According to r2SCAN+rVV10, ZrMo2Se4Te2 (Cm) (+1.5% biaxial strain in the (010) plane) has a lattice constant a of 13.92 Å, a lattice constant b of 3.425 Å, a lattice constant c of 10.68 Å, a density of 6.484 g/cm³, a mean distance to the nearest neighbour of 2.607 Å and a shortest distance from Se to its first shell of neighbours of 2.522 Å.

According to PBEsol, BeSnPAs (#24) has a lattice constant a of 5.472 Å, a lattice constant b of 5.476 Å, a lattice constant c of 11.04 Å, a density of 4.691 g/cm³ and a mean distance to the nearest neighbour of 2.287 Å.

According to r2SCAN, HfSnGe₂O₈ (#12) has a lattice constant a of 9.233 Å, a lattice constant b of 6.095 Å, a lattice constant c of 4.613 Å, a density of 7.299 g/cm³, a mean distance to the nearest neighbour of 1.927 Å and a β of the conventional cell of 90.94 °.

According to r2SCAN, Nb₅Mn₄Ru (#123) has a lattice constant a of 3.070 Å, a lattice constant c of 15.41 Å, a density of 8.979 g/cm³ and a mean distance to the nearest neighbour of 2.644 Å.

At the r2SCAN level, hexagonal WSi₂ (#180) (under uniaxial strain of -0.8% in the [1-100] direction) shows a lattice constant a of 4.555 Å, a lattice constant c of 6.628 Å, a density of 9.998 g/cm³, a mean distance to the nearest neighbour of 2.565 Å, a shortest distance from W to its first shell of neighbours of 2.576 Å and a longest distance from W to its first shell of neighbours of 2.666 Å. Experimentally, unstrained WSi2 (CrSi2 type (C40), P6222) has a density of 10.12 g/cm³ (X-ray density). Experimentally, unstrained WSi2 (CrSi2 type, hexagonal, P6222) has a = 4.614, c = 6.414 Å (300 K).

According to PBEsol, BiPTe₂S₄ (#1) has a lattice constant a of 4.254 Å, a lattice constant b of 5.497 Å, a lattice constant c of 9.591 Å, a density of 4.739 g/cm³, a mean distance to the nearest neighbour of 2.310 Å and a shortest distance from Te to its first shell of neighbours of 2.434 Å.

According to r2SCAN, Cd₄PbTe₅ (#166) (at a pressure of 3 GPa) has a lattice constant a of 4.281 Å, a lattice constant c of 52.61 Å, a density of 7.727 g/cm³, a mean distance to the nearest neighbour of 3.007 Å, a shortest distance from Cd to its first shell of neighbours of 2.979 Å and a longest distance from Cd to its first shell of neighbours of 3.021 Å.

According to r2SCAN, Hf₃Zr₃GeSi₂ (#189) (under biaxial strain of +0.5% in the (11-20) plane) has a lattice constant a of 7.402 Å, a lattice constant c of 3.752 Å, a density of 8.788 g/cm³, a mean distance to the nearest neighbour of 2.782 Å, a shortest distance from Si to its first shell of neighbours of 2.764 Å and a longest distance from Si to its first shell of neighbours of 2.933 Å.

According to HSE06, CdZnSSe (R3m) has a lattice constant a of 4.079 Å, a lattice constant c of 40.42 Å, a density of 4.941 g/cm³ and a mean distance to the nearest neighbour of 2.449 Å.

At the HSE06+D3 level, C₁₆H₈N₂ (#2) (at a pressure of 2 GPa) shows a lattice constant a of 3.630 Å, a lattice constant b of 8.063 Å, a lattice constant c of 8.813 Å, a density of 1.568 g/cm³, a mean distance to the nearest neighbour of 1.166 Å and a shortest distance from N to its first shell of neighbours of 1.156 Å. Measurements on C16H8N2 (P-1) find a = 3.798, b = 8.391, c = 9.099 Å (103 K, X-ray diffraction, on the paper's own axes).

According to r2SCAN, La₂Sb (#139) (under biaxial strain of +1.2% in the (001) plane) has a lattice constant a of 4.710 Å, a lattice constant c of 18.16 Å, a density of 6.585 g/cm³, a mean distance to the nearest neighbour of 3.332 Å, a shortest distance from Sb to its first shell of neighbours of 3.332 Å and a longest distance from Sb to its first shell of neighbours of 3.442 Å. Measurements on unstrained La2Sb (I4/mmm) find a = 4.626, c = 18.06 Å (powder, 298 K, X-ray diffraction) and a density of 6.87 g/cm³ (298 K, X-ray density).

According to r2SCAN, Sc₂TiInO₆ (#146) (at a pressure of 6 GPa) has a lattice constant a of 5.294 Å, a lattice constant c of 14.13 Å, a density of 5.063 g/cm³, a mean distance to the nearest neighbour of 2.035 Å, a shortest distance from Sc to its first shell of neighbours of 2.050 Å and a longest distance from Sc to its first shell of neighbours of 2.188 Å.

At the HSE06 level, AlGeTaO₆ (#102) (under uniaxial strain of +2% in the [001] direction) shows a lattice constant a of 4.489 Å, a lattice constant c of 8.944 Å, a density of 6.938 g/cm³, a mean distance to the nearest neighbour of 1.911 Å, a shortest distance from Ge to its first shell of neighbours of 1.895 Å and a longest distance from Ge to its first shell of neighbours of 1.914 Å.

According to r2SCAN, Ge₅Si₂ (#160) (at a pressure of 6 GPa) has a lattice constant a of 3.875 Å, a lattice constant c of 66.40 Å, a density of 4.838 g/cm³, a mean distance to the nearest neighbour of 2.361 Å, a shortest distance from Ge to its first shell of neighbours of 2.346 Å and a longest distance from Ge to its first shell of neighbours of 2.404 Å.

According to r2SCAN, CuRhSnSe4 (Imma) has a lattice constant a of 7.559 Å, a lattice constant b of 7.580 Å, a lattice constant c of 10.64 Å, a density of 6.551 g/cm³ and a mean distance to the nearest neighbour of 2.479 Å.

According to r2SCAN, Pd₇Ni₂Sn₂Sb (#164) (at a pressure of 12 GPa) has a lattice constant a of 4.348 Å, a lattice constant c of 10.69 Å, a density of 11.59 g/cm³ and a mean distance to the nearest neighbour of 2.632 Å.

At the PBEsol level, V5Co (Cmmm) shows a lattice constant a of 2.928 Å, a lattice constant b of 12.24 Å, a lattice constant c of 4.124 Å, a density of 7.049 g/cm³ and a mean distance to the nearest neighbour of 2.489 Å.

According to r2SCAN, Ta₂NbRu₃ (#123) (at a pressure of 5 GPa) has a lattice constant a of 3.047 Å, a lattice constant c of 10.10 Å, a density of 13.43 g/cm³, a mean distance to the nearest neighbour of 2.681 Å, a shortest distance from Ru to its first shell of neighbours of 2.626 Å and a longest distance from Ru to its first shell of neighbours of 3.176 Å.

According to r2SCAN, Pb₄Sn₄SeTe₇ (#160) (at a pressure of 3 GPa) has a lattice constant a of 4.444 Å, a lattice constant c of 87.07 Å, a density of 7.614 g/cm³, a mean distance to the nearest neighbour of 3.118 Å, a shortest distance from Sn to its first shell of neighbours of 3.118 Å and a longest distance from Sn to its first shell of neighbours of 3.135 Å.

According to PBEsol, TaNbN2 (Imm2) (-2% biaxial strain in the (001) plane) has a lattice constant a of 2.830 Å, a lattice constant b of 2.831 Å, a lattice constant c of 10.32 Å, a density of 12.13 g/cm³, a mean distance to the nearest neighbour of 2.175 Å and a shortest distance from N to its first shell of neighbours of 2.170 Å.

According to r2SCAN, LaRu₂Si (#63) (at a pressure of 8 GPa) has a lattice constant a of 4.267 Å, a lattice constant b of 15.98 Å, a lattice constant c of 4.242 Å, a density of 8.478 g/cm³, a mean distance to the nearest neighbour of 2.529 Å and a shortest distance from Si to its first shell of neighbours of 2.375 Å.

According to r2SCAN, Ru2B3 (P63/mmc) (+2% biaxial strain in the (11-20) plane) has a lattice constant a of 2.944 Å, a lattice constant c of 13.03 Å, a density of 8.099 g/cm³, a mean distance to the nearest neighbour of 2.066 Å, a shortest distance from Ru to its first shell of neighbours of 2.201 Å and a longest distance from Ru to its first shell of neighbours of 2.230 Å. In experiments on unstrained Ru2B3 (P63/mmc), a = 2.905, c = 12.812 Å (diffraction). In experiments on unstrained Ru2B3 (hexagonal, P63/mmc), the density is 8.32 g/cm³ (theoretical density from lattice).

According to r2SCAN, Ba4SbTe2Cl (I4/mmm) has a lattice constant a of 6.968 Å, a lattice constant c of 14.02 Å, a density of 4.692 g/cm³ and a mean distance to the nearest neighbour of 3.459 Å.

At the r2SCAN level, MnFe2PdNi2 (P4mm) shows a lattice constant a of 2.663 Å, a lattice constant c of 10.51 Å, a density of 8.697 g/cm³ and a mean distance to the nearest neighbour of 2.533 Å.